Computed values

TaNbW6 (P4/mmm) by r²SCAN -> mean atomic volume 16.3 A^3/atom
Zn₂ScSn (P4/mmm) by LDA -> mean atomic volume 17.2 A^3/atom
Ba₂Sr₃CaO₆ (C2/m) by rigid-ion Morse (force field) -> mean atomic volume 17.6 A^3/atom
ZrTiMoN₃ (Imm2) by MACE-MPA-0 (machine-learned potential) -> mean atomic volume 10.7 A^3/atom
cubic BP, uniaxial strain ε = -2.4% along [001] by GFN1-xTB (tight binding) -> mean atomic volume 11.8 A^3/atom; vs observed: unstrained BP (F-43m): volume 11.68 Å³/atom (diffraction)
Ru₂Pt (C2/c) by HSE06 -> mean atomic volume 13.8 A^3/atom
LaNiO₄ (P1̄), uniaxial strain ε = -1% along [001] by HSE06 -> mean atomic volume 12.9 A^3/atom
Sn₄Se₃Te (R3̄m) by PET-OMat-S (machine-learned potential) -> mean atomic volume 29.0 A^3/atom